Simulation summary

MS2 predicts that the (11-20) CdS surface (space group R3m) (film thickness 8.2 Å) has an electron affinity of 4.1 eV. As measured, CdS (P63mc) has an electron affinity of 4.8 eV (single crystal, photoemission).
r2SCAN meta-GGA gives the (010) BiSO<sub>3</sub>F surface (space group P2<sub>1</sub>/m) (film thickness 10.6 Å) an electron affinity of 3.2 eV.
N12-SX predicts that the (101) CdO surface (space group I4/mcm) (film thickness 8.0 Å) has an electron affinity of 4.1 eV.
TM gives the (10-10) surface of β-Ge3N4 (space group P63/m) (13.9 Å film) an electron affinity of 5.3 eV.